Computed values

As measured, BAs (F-43m) has a thermal conductivity of 1160 W/(m K) (295 K, time-domain thermoreflectance). Calculations on w-boron monoarsenide (temperature: 300) with Boltzmann equation in r2SCAN yield an orientationally averaged κ_lat at room temperature from r2SCAN of 1074.8 W/mK, a lowest principal lattice thermal conductivity at room temperature from the phonon Boltzmann equation with r2SCAN force constants of 885.63 W/mK, a κL anisotropy (max/min) at room temperature from the r²SCAN phonon BTE of 1.32, a mean relative phonon linewidth at room temperature (BTE, r2SCAN) of 0.03 % and a wave-like tunneling fraction of the lattice thermal conductivity at room temperature from the Boltzmann transport equation with r2SCAN of 0.00 %.
With Boltzmann equation in r2SCAN, we obtain for hexagonal Mg2W3O8 (P6_3mc) (temperature: 300) an orientationally averaged κ_lat at room temperature from r2SCAN of 20.0 W/mK, a lowest principal lattice thermal conductivity at room temperature from the phonon Boltzmann equation with r2SCAN force constants of 11.28 W/mK, a κL anisotropy (max/min) at room temperature from the r²SCAN phonon BTE of 2.15, a mean relative phonon linewidth at room temperature (BTE, r2SCAN) of 0.71 % and a wave-like tunneling fraction of the lattice thermal conductivity at room temperature from the Boltzmann transport equation with r2SCAN of 1.29 %.
With Boltzmann equation in r2SCAN, we obtain for trigonal Ga2AlN3 (P3m1) (temperature: 300) an orientationally averaged κ_lat at room temperature from r2SCAN of 127.3 W/mK and a mean relative phonon linewidth at room temperature (BTE, r2SCAN) of 0.18 %.
With Boltzmann equation in r2SCAN, we obtain for half-Heusler HfNiSi (temperature: 300) an orientationally averaged κ_lat at room temperature from r2SCAN of 29.9 W/mK, a lowest principal lattice thermal conductivity at room temperature from the phonon Boltzmann equation with r2SCAN force constants of 29.94 W/mK, a κL anisotropy (max/min) at room temperature from the r²SCAN phonon BTE of 1.00, a mean relative phonon linewidth at room temperature (BTE, r2SCAN) of 0.46 % and a wave-like tunneling fraction of the lattice thermal conductivity at room temperature from the Boltzmann transport equation with r2SCAN of 0.13 %.
With Boltzmann equation in r2SCAN, we obtain for rhombohedral BeAlAsTe (R3m) (temperature: 300) an orientationally averaged κ_lat at room temperature from r2SCAN of 55.5 W/mK, a lowest principal lattice thermal conductivity at room temperature from the phonon Boltzmann equation with r2SCAN force constants of 45.53 W/mK, a κL anisotropy (max/min) at room temperature from the r²SCAN phonon BTE of 1.33, a mean relative phonon linewidth at room temperature (BTE, r2SCAN) of 0.32 % and a wave-like tunneling fraction of the lattice thermal conductivity at room temperature from the Boltzmann transport equation with r2SCAN of 0.14 %.
Calculations on Be6GeO8 (P-42m) (temperature: 300) with Boltzmann equation in r2SCAN yield an orientationally averaged κ_lat at room temperature from r2SCAN of 70.2 W/mK, a lowest principal lattice thermal conductivity at room temperature from the phonon Boltzmann equation with r2SCAN force constants of 56.25 W/mK, a κL anisotropy (max/min) at room temperature from the r²SCAN phonon BTE of 1.37, a mean relative phonon linewidth at room temperature (BTE, r2SCAN) of 0.29 % and a wave-like tunneling fraction of the lattice thermal conductivity at room temperature from the Boltzmann transport equation with r2SCAN of 0.53 %.
Calculations on chalcopyrite magnesium germanium diphosphide (temperature: 300) with Boltzmann equation in r2SCAN yield an orientationally averaged κ_lat at room temperature from r2SCAN of 23.7 W/mK, a lowest principal lattice thermal conductivity at room temperature from the phonon Boltzmann equation with r2SCAN force constants of 22.56 W/mK, a κL anisotropy (max/min) at room temperature from the r²SCAN phonon BTE of 1.15, a mean relative phonon linewidth at room temperature (BTE, r2SCAN) of 0.67 % and a wave-like tunneling fraction of the lattice thermal conductivity at room temperature from the Boltzmann transport equation with r2SCAN of 0.93 %.
With Boltzmann equation in r2SCAN, we obtain for PtPo7O16 (C2) (temperature: 300) an orientationally averaged κ_lat at room temperature from r2SCAN of 1.57 W/mK, a lowest principal lattice thermal conductivity at room temperature from the phonon Boltzmann equation with r2SCAN force constants of 1.47 W/mK, a κL anisotropy (max/min) at room temperature from the r²SCAN phonon BTE of 1.20, an average frequency-normalised phonon broadening at room temperature at the r2SCAN level of 3.3 % and a wave-like tunneling fraction of the lattice thermal conductivity at room temperature from the Boltzmann transport equation with r2SCAN of 38.78 %.
Calculations on Ti2Nb3Co4CuGe4Si (I-4m2) (temperature: 300) with Boltzmann equation in r2SCAN yield an orientationally averaged κ_lat at room temperature from r2SCAN of 18.3 W/mK, a lowest principal lattice thermal conductivity at room temperature from the phonon Boltzmann equation with r2SCAN force constants of 11.87 W/mK, a κL anisotropy (max/min) at room temperature from the r²SCAN phonon BTE of 1.81, a mean relative phonon linewidth at room temperature (BTE, r2SCAN) of 0.36 % and a wave-like tunneling fraction of the lattice thermal conductivity at room temperature from the Boltzmann transport equation with r2SCAN of 1.42 %.
Calculations on monoclinic Na4MoO5 (P2_1/c) (temperature: 300) with Boltzmann equation in r2SCAN yield an orientationally averaged κ_lat at room temperature from r2SCAN of 2.16 W/mK, a lowest principal lattice thermal conductivity at room temperature from the phonon Boltzmann equation with r2SCAN force constants of 1.70 W/mK, a κL anisotropy (max/min) at room temperature from the r²SCAN phonon BTE of 1.42, an average frequency-normalised phonon broadening at room temperature at the r2SCAN level of 3.8 % and a wave-like tunneling fraction of the lattice thermal conductivity at room temperature from the Boltzmann transport equation with r2SCAN of 24.94 %.
Calculations on tetragonal MgAl4SiP6 (P-42_1m) (temperature: 300) with Boltzmann equation in r2SCAN yield an orientationally averaged κ_lat at room temperature from r2SCAN of 44.5 W/mK, a lowest principal lattice thermal conductivity at room temperature from the phonon Boltzmann equation with r2SCAN force constants of 39.30 W/mK, a κL anisotropy (max/min) at room temperature from the r²SCAN phonon BTE of 1.20, a mean relative phonon linewidth at room temperature (BTE, r2SCAN) of 0.35 % and a wave-like tunneling fraction of the lattice thermal conductivity at room temperature from the Boltzmann transport equation with r2SCAN of 1.00 %.
Calculations on tetragonal YPaO4 (P4/mmm) (temperature: 300) with Boltzmann equation in r2SCAN yield an orientationally averaged κ_lat at room temperature from r2SCAN of 11.8 W/mK, a lowest principal lattice thermal conductivity at room temperature from the phonon Boltzmann equation with r2SCAN force constants of 10.13 W/mK, a κL anisotropy (max/min) at room temperature from the r²SCAN phonon BTE of 1.24, a mean relative phonon linewidth at room temperature (BTE, r2SCAN) of 2.48 % and a wave-like tunneling fraction of the lattice thermal conductivity at room temperature from the Boltzmann transport equation with r2SCAN of 4.41 %.
Calculations on trigonal AlSiCN (P3m1) (temperature: 300) with Boltzmann equation in r2SCAN yield an orientationally averaged κ_lat at room temperature from r2SCAN of 288.4 W/mK, a lowest principal lattice thermal conductivity at room temperature from the phonon Boltzmann equation with r2SCAN force constants of 227.04 W/mK, a κL anisotropy (max/min) at room temperature from the r²SCAN phonon BTE of 1.41, a mean relative phonon linewidth at room temperature (BTE, r2SCAN) of 0.19 % and a wave-like tunneling fraction of the lattice thermal conductivity at room temperature from the Boltzmann transport equation with r2SCAN of 0.02 %.
Measurements on LuVO4 (I41/amd) find a thermal conductivity of 7.5 W/(m K) (single crystal, along a, undoped, approximate literature average). With Boltzmann equation in r2SCAN, we obtain for zircon-type lutetium vanadate (I4_1/amd) (temperature: 300) an orientationally averaged κ_lat at room temperature from r2SCAN of 6.8 W/mK, a lowest principal lattice thermal conductivity at room temperature from the phonon Boltzmann equation with r2SCAN force constants of 6.48 W/mK, a κL anisotropy (max/min) at room temperature from the r²SCAN phonon BTE of 1.16, a mean relative phonon linewidth at room temperature (BTE, r2SCAN) of 2.27 % and a wave-like tunneling fraction of the lattice thermal conductivity at room temperature from the Boltzmann transport equation with r2SCAN of 5.06 %.
With Boltzmann equation in r2SCAN, we obtain for trigonal NaDyF4 (P3) (temperature: 300) an orientationally averaged κ_lat at room temperature from r2SCAN of 2.14 W/mK, a lowest principal lattice thermal conductivity at room temperature from the phonon Boltzmann equation with r2SCAN force constants of 1.97 W/mK, a κL anisotropy (max/min) at room temperature from the r²SCAN phonon BTE of 1.25 and an average frequency-normalised phonon broadening at room temperature at the r2SCAN level of 3.6 %.
In experiments on B2O3 (amorphous), the thermal conductivity is 0.58 W/(m K) (300 K). Calculations on alpha-boric oxide (temperature: 300) with Boltzmann equation in r2SCAN yield an orientationally averaged κ_lat at room temperature from r2SCAN of 9.28 W/mK, a lowest principal lattice thermal conductivity at room temperature from the phonon Boltzmann equation with r2SCAN force constants of 4.92 W/mK, a κL anisotropy (max/min) at room temperature from the r²SCAN phonon BTE of 2.33, a mean relative phonon linewidth at room temperature (BTE, r2SCAN) of 1.10 % and a wave-like tunneling fraction of the lattice thermal conductivity at room temperature from the Boltzmann transport equation with r2SCAN of 4.00 %.
With Boltzmann equation in r2SCAN, we obtain for orthorhombic Sc2Ti3Ni4CuSn4Sb (Imm2) (temperature: 300) an orientationally averaged κ_lat at room temperature from r2SCAN of 9.1 W/mK, a lowest principal lattice thermal conductivity at room temperature from the phonon Boltzmann equation with r2SCAN force constants of 7.63 W/mK, a κL anisotropy (max/min) at room temperature from the r²SCAN phonon BTE of 1.33, a mean relative phonon linewidth at room temperature (BTE, r2SCAN) of 0.57 % and a wave-like tunneling fraction of the lattice thermal conductivity at room temperature from the Boltzmann transport equation with r2SCAN of 4.09 %.
Calculations on orthorhombic ZnGaGeN3 (C222_1) (temperature: 300) with Boltzmann equation in r2SCAN yield an orientationally averaged κ_lat at room temperature from r2SCAN of 72.9 W/mK, a lowest principal lattice thermal conductivity at room temperature from the phonon Boltzmann equation with r2SCAN force constants of 69.07 W/mK, a κL anisotropy (max/min) at room temperature from the r²SCAN phonon BTE of 1.13, a mean relative phonon linewidth at room temperature (BTE, r2SCAN) of 0.44 % and a wave-like tunneling fraction of the lattice thermal conductivity at room temperature from the Boltzmann transport equation with r2SCAN of 0.46 %.
Calculations on rhombohedral Ga2GeAs2 (R3m) (temperature: 300) with Boltzmann equation in r2SCAN yield an orientationally averaged κ_lat at room temperature from r2SCAN of 37.3 W/mK, a lowest principal lattice thermal conductivity at room temperature from the phonon Boltzmann equation with r2SCAN force constants of 32.00 W/mK, a κL anisotropy (max/min) at room temperature from the r²SCAN phonon BTE of 1.25, a mean relative phonon linewidth at room temperature (BTE, r2SCAN) of 0.48 % and a wave-like tunneling fraction of the lattice thermal conductivity at room temperature from the Boltzmann transport equation with r2SCAN of 0.66 %.
Calculations on tetragonal Fe2Ga2AlN5 (I-4m2) (temperature: 300) with Boltzmann equation in r2SCAN (remark: without scattering by spins) yield an orientationally averaged κ_lat at room temperature from r2SCAN of 88.0 W/mK, a lowest principal lattice thermal conductivity at room temperature from the phonon Boltzmann equation with r2SCAN force constants of 68.14 W/mK and a κL anisotropy (max/min) at room temperature from the r²SCAN phonon BTE of 1.44.
Calculations on Cs2RbSrSiS4I (P21/c) (temperature: 300) with Boltzmann equation in r2SCAN yield an orientationally averaged κ_lat at room temperature from r2SCAN of 0.27 W/mK, a lowest principal lattice thermal conductivity at room temperature from the phonon Boltzmann equation with r2SCAN force constants of 0.22 W/mK, a κL anisotropy (max/min) at room temperature from the r²SCAN phonon BTE of 1.36, a mean relative phonon linewidth at room temperature (BTE, r2SCAN) of 4.82 % and a wave-like tunneling fraction of the lattice thermal conductivity at room temperature from the Boltzmann transport equation with r2SCAN of 46.74 %.
Calculations on CeCmO4 (P4/mmm) (temperature: 300) with Boltzmann equation in r2SCAN (remark: without scattering by spins) yield an orientationally averaged κ_lat at room temperature from r2SCAN of 11.5 W/mK, a lowest principal lattice thermal conductivity at room temperature from the phonon Boltzmann equation with r2SCAN force constants of 11.16 W/mK and a κL anisotropy (max/min) at room temperature from the r²SCAN phonon BTE of 1.05.
With Boltzmann equation in r2SCAN, we obtain for triclinic K4ZnSeS2 (P-1) (temperature: 300) an orientationally averaged κ_lat at room temperature from r2SCAN of 0.55 W/mK, a lowest principal lattice thermal conductivity at room temperature from the phonon Boltzmann equation with r2SCAN force constants of 0.44 W/mK, a κL anisotropy (max/min) at room temperature from the r²SCAN phonon BTE of 1.58, a mean relative phonon linewidth at room temperature (BTE, r2SCAN) of 7.40 % and a wave-like tunneling fraction of the lattice thermal conductivity at room temperature from the Boltzmann transport equation with r2SCAN of 43.00 %.
With Boltzmann equation in r2SCAN, we obtain for monoclinic ZnInAl2As3Se (Pm) (temperature: 300) an orientationally averaged κ_lat at room temperature from r2SCAN of 11.5 W/mK, a lowest principal lattice thermal conductivity at room temperature from the phonon Boltzmann equation with r2SCAN force constants of 10.26 W/mK, a κL anisotropy (max/min) at room temperature from the r²SCAN phonon BTE of 1.30, a mean relative phonon linewidth at room temperature (BTE, r2SCAN) of 0.76 % and a wave-like tunneling fraction of the lattice thermal conductivity at room temperature from the Boltzmann transport equation with r2SCAN of 0.52 %.
With Boltzmann equation in r2SCAN, we obtain for tetragonal Mg2BeSi3P6 (I-42d) (temperature: 300) an orientationally averaged κ_lat at room temperature from r2SCAN of 22.3 W/mK, a lowest principal lattice thermal conductivity at room temperature from the phonon Boltzmann equation with r2SCAN force constants of 19.44 W/mK, a κL anisotropy (max/min) at room temperature from the r²SCAN phonon BTE of 1.22, a mean relative phonon linewidth at room temperature (BTE, r2SCAN) of 0.51 % and a wave-like tunneling fraction of the lattice thermal conductivity at room temperature from the Boltzmann transport equation with r2SCAN of 2.62 %.
Calculations on CdIr2O4 (Fd-3m) (temperature: 300) with Boltzmann equation in r2SCAN yield an orientationally averaged κ_lat at room temperature from r2SCAN of 26.2 W/mK, a lowest principal lattice thermal conductivity at room temperature from the phonon Boltzmann equation with r2SCAN force constants of 26.22 W/mK, a κL anisotropy (max/min) at room temperature from the r²SCAN phonon BTE of 1.00, a mean relative phonon linewidth at room temperature (BTE, r2SCAN) of 0.49 % and a wave-like tunneling fraction of the lattice thermal conductivity at room temperature from the Boltzmann transport equation with r2SCAN of 1.36 %.
With Boltzmann equation in r2SCAN, we obtain for GdSbSiO6 (P312) (temperature: 300) (remark: without scattering by spins) an orientationally averaged κ_lat at room temperature from r2SCAN of 10.7 W/mK, a lowest principal lattice thermal conductivity at room temperature from the phonon Boltzmann equation with r2SCAN force constants of 9.23 W/mK and a κL anisotropy (max/min) at room temperature from the r²SCAN phonon BTE of 1.24.
Calculations on tetragonal BePdSe2 (P4_2/mmc) (temperature: 300) with Boltzmann equation in r2SCAN yield an orientationally averaged κ_lat at room temperature from r2SCAN of 31.3 W/mK, a lowest principal lattice thermal conductivity at room temperature from the phonon Boltzmann equation with r2SCAN force constants of 17.52 W/mK, a κL anisotropy (max/min) at room temperature from the r²SCAN phonon BTE of 2.18, a mean relative phonon linewidth at room temperature (BTE, r2SCAN) of 0.36 % and a wave-like tunneling fraction of the lattice thermal conductivity at room temperature from the Boltzmann transport equation with r2SCAN of 0.34 %.
In the lab, ZnO (wurtzite, P63mc) shows a thermal conductivity of 0.54 W/(cm K), or 54 W/(m K) (300 K). With Boltzmann equation in r2SCAN, we obtain for cubic zinc(II) oxide (F-43m) (temperature: 300) an orientationally averaged κ_lat at room temperature from r2SCAN of 53.0 W/mK, a lowest principal lattice thermal conductivity at room temperature from the phonon Boltzmann equation with r2SCAN force constants of 53.03 W/mK, a κL anisotropy (max/min) at room temperature from the r²SCAN phonon BTE of 1.00, a mean relative phonon linewidth at room temperature (BTE, r2SCAN) of 0.72 % and a wave-like tunneling fraction of the lattice thermal conductivity at room temperature from the Boltzmann transport equation with r2SCAN of 0.50 %.
Calculations on cubic cobalt monosulfide (F-43m) (temperature: 300) with Boltzmann equation in r2SCAN (remark: without scattering by spins) yield an orientationally averaged κ_lat at room temperature from r2SCAN of 67.5 W/mK, a lowest principal lattice thermal conductivity at room temperature from the phonon Boltzmann equation with r2SCAN force constants of 67.49 W/mK and a κL anisotropy (max/min) at room temperature from the r²SCAN phonon BTE of 1.00.
With Boltzmann equation in r2SCAN, we obtain for rhombohedral LaRu3IrSb12 (R-3) (temperature: 300) an orientationally averaged κ_lat at room temperature from r2SCAN of 2.04 W/mK, a lowest principal lattice thermal conductivity at room temperature from the phonon Boltzmann equation with r2SCAN force constants of 1.89 W/mK, a κL anisotropy (max/min) at room temperature from the r²SCAN phonon BTE of 1.23, a mean relative phonon linewidth at room temperature (BTE, r2SCAN) of 1.30 % and a wave-like tunneling fraction of the lattice thermal conductivity at room temperature from the Boltzmann transport equation with r2SCAN of 9.00 %.
Calculations on Y2VO4(PO4) (I-4m2) (temperature: 300) with Boltzmann equation in r2SCAN yield an orientationally averaged κ_lat at room temperature from r2SCAN of 9.1 W/mK, a lowest principal lattice thermal conductivity at room temperature from the phonon Boltzmann equation with r2SCAN force constants of 7.91 W/mK, a κL anisotropy (max/min) at room temperature from the r²SCAN phonon BTE of 1.44, a mean relative phonon linewidth at room temperature (BTE, r2SCAN) of 1.32 % and a wave-like tunneling fraction of the lattice thermal conductivity at room temperature from the Boltzmann transport equation with r2SCAN of 4.23 %.